{"compound": "tetragonal LaMnTiSi2", "space_group": "I-4m2, No. 119", "system": "on the lattice of LaMnTiGe2", "method": "r2SCAN", "remark": "doubtful", "density of states within about 0.2 eV of the Fermi level [states/eV per atom]": 0.703, "spin polarisation near the Fermi level [%]": -33.58, "largest spin moment on one atom [μB]": 3.692, "orbital moment of the most magnetic element [μB]": 0.009}
{"compound": "Cd2Zn3SSe4", "space_group": "R3m", "method": "PBEsol", "volume [Å³ per atom]": 24.0}
{"compound": "tetragonal SrMgAuSi2", "space_group": "I-4m2, No. 119", "method": "r²SCAN-L", "volume [Å³ per atom]": 20.5}
{"compound": "monoclinic Ta2CoAl4", "space_group": "Cm, No. 8", "method": "r²SCAN+rVV10", "calculated band gap [eV]": 0.00}
{"compound": "tetragonal indium monotelluride", "space_group": "I4/mcm, No. 140", "system": "-2.4% biaxial strain in the (100) plane", "method": "PET-OMat-S (machine-learned potential)", "energy relative to the unstrained cell [meV/atom]": 4.926, "mean in-plane stress, positive in tension [GPa]": -1.066}
{"compound": "V4C2InSn", "space_group": "P-6m2", "system": "on the lattice of V4C2SnGe", "method": "PBEsol", "calculated band gap [eV]": 0.00}
{"compound": "tetragonal Fe2NiB", "space_group": "I-4, No. 82", "system": "+1% uniaxial strain along [001], other dimensions held", "method": "r2SCAN", "net magnetic moment [μB per atom]": 1.39}
{"compound": "hexagonal CaMgPH", "space_group": "P63mc, No. 186", "method": "HSE06", "calculated smallest direct gap [eV]": 3.248}
{"compound": "tetragonal OsAl2B2", "space_group": "P4/mbm, No. 127", "system": "on the lattice of FeAl2B2", "method": "HSE06", "calculated band gap [eV]": 0.00}
{"compound": "Ni5Al", "space_group": "P4/mmm", "method": "PBEsol", "density [g/cm³]": 8.186, "mean distance to the nearest neighbour [Å]": 2.410, "lattice constant a [Å]": 2.877, "lattice constant c [Å]": 7.851, "mean distance from the Ni site to its 10 nearest neighbours [Å]": 2.452}
{"compound": "tetragonal RuPt3Al4", "space_group": "P4/mmm, No. 123", "method": "MACE-MPA-0 (machine-learned potential)", "lowest optical phonon at the zone centre (negative if imaginary) [cm⁻¹]": 29.77}
{"compound": "cubic Ti6Ga2O", "space_group": "Fm-3m, No. 225", "method": "PBEsol", "bulk modulus [GPa]": 148}
{"compound": "rhombohedral GaCoF6", "space_group": "R-3, No. 148", "system": "at 2.5 GPa", "method": "LDA", "net magnetic moment [μB per atom]": 0.50}
{"compound": "Zr4PtCu", "space_group": "I422", "method": "OFR2", "volume [Å³ per atom]": 19.3}
{"compound": "tetragonal Al4PAsSb2", "space_group": "I-42m, No. 121", "method": "TASK", "mean electron effective mass [electron masses]": 0.32}
{"compound": "cubic perovskite SrTaO3", "space_group": "Pm-3m, No. 221", "method": "PBEsol", "formation energy [eV per atom]": -2.98}
{"compound": "tetragonal Y2Cu4As5", "space_group": "I4/mmm, No. 139", "method": "r²SCAN+SOC", "calculated band gap [eV]": 0.00}
{"compound": "beta-cesium lead bromide", "system": "-3% uniaxial strain along [100]", "method": "HSE06", "volume [Å³ per atom]": 40.9, "observed": "unstrained CsPbBr3 (Pnma): volume 39.66 Å³/atom (293 K, diffraction)"}
{"compound": "trigonal B4P2AsSb", "space_group": "P3m1, No. 156", "method": "WC", "remark": "doubtful: the gap is so narrow that the bands may be crossed or inverted", "calculated band gap [eV]": 0.07}
{"compound": "monoclinic Ag2Sb2MnSe6", "space_group": "C2/c, No. 15", "method": "r2SCAN", "formation energy [eV per atom]": -0.33}
{"compound": "rhombohedral SrPb2Br6", "space_group": "R-3m, No. 166", "method": "r2SCAN", "hole mass (harmonic mean over directions) [m_e]": 1.870}
{"compound": "monoclinic C10F8", "space_group": "P21/c, No. 14", "method": "HSE06+D3", "volume [Å³ per atom]": 12.4, "observed": "volume 11.76 Å³/atom (100 K, diffraction)"}
{"compound": "orthorhombic W3ZrS6Te2", "space_group": "Imm2, No. 44", "method": "HSE06+D3(BJ)", "volume [Å³ per atom]": 19.3}
{"compound": "Y4AuAsSe2", "space_group": "P2/m", "system": "-0.8% uniaxial strain along [010]", "method": "r2SCAN", "volume [Å³ per atom]": 24.7}